First-principles data

| compound | symmetry | case | method | remark | electron band mass [m0] | experiment |
|---|---|---|---|---|---|---|
| ordered In0.5Ga0.5N | P-3m1 | - | OFR2 | - | 0.08 | - |
| C7H5NO5 | P-1 | - | rVV10 | doubtful: the cell isn't fully relaxed | 3.39 | - |
| Cu2AlInO4 | R-3m | - | HSE | - | 0.65 | - |
| Bi3InSe6 | R-3m | R-3m order with 17% unlike pairs | optPBE-vdW | - | 0.16 | - |
| C7H5P | Pc | +1% uniaxial strain along [010], other dimensions held | r²SCAN | doubtful: the cell may not be fully relaxed | 2.34 | - |
| CsRbCa2P2 | P4mm | - | r²SCAN | - | 0.30 | - |
| InGa6Sb7 | R3 | - | HSEsol | - | 0.03 | - |
| KTlAu2I4 | I222 | -2.4% biaxial strain in the (010) plane | HSE | - | 0.71 | - |
| C5H4N2O3S2 | P-1 | - | r2SCAN+D3(BJ)-ATM | - | 2.37 | - |
| RbBaRhF6 | F-43m | - | GGA-PBEsol | - | 1.94 | - |
| C4H12Ge | Pnma | - | HSE06+D3(BJ) | - | 0.55 | - |
| ordered In0.5Ga0.5P | P3m1 | - | GGA-PBEsol | - | 0.09 | In0.5Ga0.5P (alloy, F-43m): electron mass 0.092 m_e (film, optically detected cyclotron resonance) |